First-principles data

r2SCAN meta-GGA gives Ta3Rh5 (space group Cmmm) (+1.6% biaxial strain in the (001) plane) a lattice constant a of 7.683 Å, a lattice constant b of 8.250 Å, a lattice constant c of 3.877 Å, a density of 14.29 g/cm³, a mean distance to the nearest neighbour of 2.666 Å and a shortest distance from Rh to its first shell of neighbours of 2.636 Å.
r2SCAN meta-GGA gives orthorhombic SiO2 (space group C222_1) (P = 6 GPa) a lattice constant a of 4.508 Å, a lattice constant b of 8.528 Å, a lattice constant c of 7.722 Å, a density of 2.688 g/cm³, a mean distance to the nearest neighbour of 1.600 Å and a shortest distance from O to its first shell of neighbours of 1.592 Å. Measurements on SiO2 (C2221) find a = 5.034, b = 8.755, c = 8.212 Å (diffraction, on the paper's own axes). Measurements on SiO2 (α-tridymite, C2221) at ambient pressure find a density of 2.26 g/cm³ (natural mineral).
r2SCAN meta-GGA predicts that tetragonal ZnSnBi2 (space group I-42d) has a lattice constant a of 6.505 Å, a lattice constant c of 13.12 Å, a density of 7.203 g/cm³ and a mean distance to the nearest neighbour of 2.777 Å.
r2SCAN meta-GGA predicts that tetragonal In2GaAl2P5 (space group I-4m2) has a lattice constant a of 3.982 Å, a lattice constant c of 28.30 Å, a density of 3.761 g/cm³ and a mean distance to the nearest neighbour of 2.414 Å.
r2SCAN meta-GGA predicts that cubic ScZrF6 (space group Fm-3m) has a lattice constant a of 8.247 Å, a density of 2.962 g/cm³ and a mean distance to the nearest neighbour of 2.054 Å.
r2SCAN meta-GGA predicts that rhombohedral CdGa4Bi4Te (space group R3m) has a lattice constant a of 4.516 Å, a lattice constant c of 55.53 Å, a density of 6.881 g/cm³ and a mean distance to the nearest neighbour of 2.747 Å.
r2SCAN meta-GGA predicts that tetragonal ScInAl2N4 (space group P-4m2) (P = 2.5 GPa) has a lattice constant a of 3.266 Å, a lattice constant c of 9.317 Å, a density of 4.508 g/cm³, a mean distance to the nearest neighbour of 1.961 Å, a shortest distance from Sc to its first shell of neighbours of 2.076 Å and a longest distance from Sc to its first shell of neighbours of 2.076 Å.
HSE06+D3 predicts that triclinic SeTe2 (space group P1) (ε_biax = -1% in the (001) plane) has a lattice constant a of 4.477 Å, a lattice constant b of 7.028 Å, a lattice constant c of 7.124 Å, a density of 5.806 g/cm³, a mean distance to the nearest neighbour of 2.621 Å and a shortest distance from Se to its first shell of neighbours of 2.583 Å.
HSE06 hybrid DFT predicts that tetragonal SiGe7 (space group P-4m2) (P = 8 GPa) has a lattice constant a of 3.887 Å, a lattice constant c of 10.95 Å, a density of 5.386 g/cm³, a mean distance to the nearest neighbour of 2.372 Å, a shortest distance from Si to its first shell of neighbours of 2.351 Å and a longest distance from Si to its first shell of neighbours of 2.351 Å.
GGA-PBEsol gives rhombohedral NaCeS2 (space group R-3m) a lattice constant a of 4.078 Å, a lattice constant c of 19.71 Å, a density of 3.989 g/cm³, a mean distance to the nearest neighbour of 2.840 Å and a mean distance from Na to its 6 nearest neighbours of 2.935 Å.
r2SCAN meta-GGA predicts that half-Heusler LiInGe has a lattice constant a of 6.312 Å, a density of 5.134 g/cm³ and a mean distance to the nearest neighbour of 2.733 Å. In the lab, it shows a = 6.304 Å (MgAgAs type).
r2SCAN+D3(BJ) gives rhombohedral Nb3MoS8 (space group R3m) a lattice constant a of 6.595 Å, a lattice constant c of 18.11 Å, a density of 4.611 g/cm³ and a mean distance to the nearest neighbour of 2.435 Å.
r2SCAN meta-GGA gives Hg2ZnSeTe2 (space group Imm2) (at 3 GPa) a lattice constant a of 4.335 Å, a lattice constant b of 4.370 Å, a lattice constant c of 18.53 Å, a density of 7.576 g/cm³ and a mean distance to the nearest neighbour of 2.625 Å.
GGA-PBEsol gives chalcopyrite CuAlS2 (space group I-42d) a lattice constant a of 5.258 Å, a lattice constant c of 10.46 Å, a density of 3.552 g/cm³, a mean distance to the nearest neighbour of 2.269 Å, a shortest distance from Al to its first shell of neighbours of 2.266 Å and a longest distance from Al to its first shell of neighbours of 2.266 Å. In experiments on it, a = 5.323 Å and the density is 3.45 g/cm³.
r2SCAN meta-GGA gives orthorhombic ScCuSe2 (space group Pnma) a lattice constant a of 13.34 Å, a lattice constant b of 3.919 Å, a lattice constant c of 6.359 Å, a density of 5.323 g/cm³ and a mean distance to the nearest neighbour of 2.458 Å. As measured, ScCuSe2 (trigonal, P-3) has a density of 5.39 g/cm³ (X-ray).
r2SCAN meta-GGA predicts that tetragonal GaAl2N3 (space group I4/mmm) (ε_biax = -0.8% in the (001) plane) has a lattice constant a of 2.877 Å, a lattice constant c of 12.41 Å, a density of 5.357 g/cm³, a mean distance to the nearest neighbour of 2.023 Å, a shortest distance from Al to its first shell of neighbours of 2.017 Å and a longest distance from Al to its first shell of neighbours of 2.083 Å.
r2SCAN meta-GGA gives tetragonal Mg2La3In (space group P4/mmm) a lattice constant a of 3.967 Å, a lattice constant c of 12.00 Å, a density of 5.102 g/cm³ and a mean distance to the nearest neighbour of 3.423 Å.
r2SCAN meta-GGA gives tetragonal K2AgSbO4 (space group I-4) a lattice constant a of 6.342 Å, a lattice constant c of 7.241 Å, a density of 4.240 g/cm³, a mean distance to the nearest neighbour of 2.171 Å, a shortest distance from Sb to its first shell of neighbours of 1.891 Å and a longest distance from Sb to its first shell of neighbours of 1.891 Å.
r2SCAN meta-GGA gives rhombohedral LaAuGa2 (space group R-3m) (ε_biax = -3% in the (0001) plane) a lattice constant a of 4.224 Å, a lattice constant c of 16.79 Å, a density of 9.127 g/cm³, a mean distance to the nearest neighbour of 2.716 Å, a shortest distance from Ga to its first shell of neighbours of 2.576 Å and a longest distance from Ga to its first shell of neighbours of 3.626 Å.
HSE06 hybrid DFT predicts that monoclinic KSnH (space group P2_1/m) has a lattice constant a of 5.502 Å, a lattice constant b of 4.616 Å, a lattice constant c of 7.158 Å, a density of 3.138 g/cm³, a mean distance to the nearest neighbour of 2.113 Å and a β of the conventional cell of 112.4 °.
GGA-PBEsol gives CdSnSe (space group P3m1) a lattice constant a of 3.965 Å, a lattice constant c of 5.481 Å, a density of 6.899 g/cm³, a mean distance to the nearest neighbour of 2.861 Å and a mean distance from Cd to its 6 nearest neighbours of 2.937 Å.
HSE06 hybrid DFT predicts that monoclinic InGa3AlAs2Sb3 (space group Cm) (P = 6 GPa) has a lattice constant a of 13.69 Å, a lattice constant b of 4.144 Å, a lattice constant c of 10.20 Å, a density of 5.704 g/cm³, a mean distance to the nearest neighbour of 2.493 Å and a shortest distance from In to its first shell of neighbours of 2.704 Å.
r2SCAN meta-GGA gives Cu2SiS2Te (space group Imm2) (at 16 GPa) a lattice constant a of 3.714 Å, a lattice constant b of 10.69 Å, a lattice constant c of 5.239 Å, a density of 5.538 g/cm³, a mean distance to the nearest neighbour of 2.167 Å and a shortest distance from S to its first shell of neighbours of 2.066 Å.
r2SCAN meta-GGA predicts that tetragonal Sc3Pd2Ni (space group P4/mmm) has a lattice constant a of 3.231 Å, a lattice constant c of 9.836 Å, a density of 6.572 g/cm³ and a mean distance to the nearest neighbour of 2.795 Å.
r2SCAN meta-GGA gives half-Heusler NbIrGe (-1.5% uniaxial strain parallel to [111]) a lattice constant a of 5.975 Å, a density of 11.14 g/cm³, a mean distance to the nearest neighbour of 2.567 Å, a shortest distance from Ge to its first shell of neighbours of 2.569 Å, a longest distance from Ge to its first shell of neighbours of 2.594 Å and a mean transverse strain of 0.439 %.
r2SCAN meta-GGA predicts that tetragonal MgGeN2 (space group I-42d) (P = 6 GPa) has a lattice constant a of 4.635 Å, a lattice constant c of 8.438 Å, a density of 4.579 g/cm³, a mean distance to the nearest neighbour of 1.904 Å, a shortest distance from Ge to its first shell of neighbours of 1.854 Å and a longest distance from Ge to its first shell of neighbours of 1.854 Å. Experimentally, MgGeN2 (Pna21) at ambient pressure has a density of 4.41 g/cm³ (X-ray density, X-ray powder diffraction).
r2SCAN meta-GGA predicts that pyrite-type SiN2 has a lattice constant a of 4.440 Å, a density of 4.257 g/cm³, a mean distance to the nearest neighbour of 1.612 Å, a shortest distance from Si to its first shell of neighbours of 1.893 Å and a longest distance from Si to its first shell of neighbours of 1.893 Å. As measured, it has a = 4.437 Å.
r2SCAN meta-GGA gives orthorhombic TiSi (space group Cmcm) a lattice constant a of 3.510 Å, a lattice constant b of 9.360 Å, a lattice constant c of 3.592 Å, a density of 4.275 g/cm³ and a mean distance to the nearest neighbour of 2.465 Å. Experiment gives TiSi (orthorhombic, Pnma) a density of 4.34 g/cm³ (printed as specific gravity).
r2SCAN meta-GGA predicts that Li2MgGeTe4 (space group I-4) (+2% biaxial strain in the (001) plane) has a lattice constant a of 6.592 Å, a lattice constant c of 11.74 Å, a density of 4.043 g/cm³, a mean distance to the nearest neighbour of 2.680 Å, a shortest distance from Te to its first shell of neighbours of 2.603 Å and a longest distance from Te to its first shell of neighbours of 2.895 Å.
r2SCAN meta-GGA predicts that trigonal In2AlN3 (space group P-3m1) (ε_biax = -1.6% in the (0001) plane) has a lattice constant a of 3.100 Å, a lattice constant c of 7.861 Å, a density of 7.580 g/cm³, a mean distance to the nearest neighbour of 2.184 Å, a shortest distance from In to its first shell of neighbours of 2.267 Å and a longest distance from In to its first shell of neighbours of 2.296 Å.
HSE06 hybrid DFT predicts that rhombohedral Zn3In2O6 (space group R3m) has a lattice constant a of 3.407 Å, a lattice constant c of 41.90 Å, a density of 6.170 g/cm³, a mean distance to the nearest neighbour of 2.002 Å, a shortest distance from In to its first shell of neighbours of 1.968 Å and a longest distance from In to its first shell of neighbours of 2.224 Å.
r2SCAN meta-GGA gives rhombohedral Sc4Au3In (space group R-3m) (ε_biax = +2% in the (10-10) plane) a lattice constant a of 4.798 Å, a lattice constant c of 24.23 Å, a density of 8.964 g/cm³, a mean distance to the nearest neighbour of 2.881 Å, a shortest distance from Sc to its first shell of neighbours of 2.842 Å and a longest distance from Sc to its first shell of neighbours of 3.685 Å.